## Zn₁₁Sr (space group I4₁/amd, no. 141)
r2SCAN results
average volume per atom: 15.9 Å³ per atom
experimental value: volume 16.61 Å³/atom (298 K, diffraction)

## SnGaKTe₃ (space group Cmcm, no. 63)
r2SCAN+rVV10 results
average volume per atom: 33.4 Å³ per atom

## Mn₂LaC₃ (space group Cmcm, no. 63)
r2SCAN results
average volume per atom: 13.1 Å³ per atom

## Al₂Cu₃Y (space group P6/mmm, no. 191)
r2SCAN results
average volume per atom: 15.7 Å³ per atom

## Y11Au4In9 (space group Cmmm)
r2SCAN results
average volume per atom: 25.2 Å³ per atom

## Pd₅Ir (space group P-6m2, no. 187)
r2SCAN results
average volume per atom: 14.9 Å³ per atom

## Al₈ZrLa₃ (space group R3m, no. 160)
r2SCAN results
average volume per atom: 21.2 Å³ per atom

## Sn₆NiSr₂ (space group P-3m1, no. 164)
r2SCAN results
average volume per atom: 26.4 Å³ per atom